We ran SevenNet-0+D3(BJ) (machine-learned potential) on Cu2ScAlO4 (copper scandium aluminum oxide) (space group C2/m) and found that its lowest optical-branch frequency at the BZ center (negative for an imaginary mode) is 95.96 cm-1.
We ran PBE+D3(BJ) on α-cristobalite SiO2 (space group P43212) and found that its mean atomic volume is 13.8 A^3/atom. Experiment gives it a volume of 14.35 Å³/atom (diffraction).
We ran TPSS on WTaS4 (tungsten tantalum sulfide) (space group P-6m2) and found that its DOS within ~0.2 eV of EF is 0.384 states/eV per atom.
When VSnS2Se2 (space group P3m1) (+1.6% (0001) biaxial strain, out-of-plane dimension fixed) is calculated with r2SCAN+D3(BJ), the average nearest-neighbor distance is 2.532 Å, the shortest V–neighbor distance in the first coordination shell is 2.404 Å and the longest V–X distance (X = first-shell neighbor) is 2.593 Å.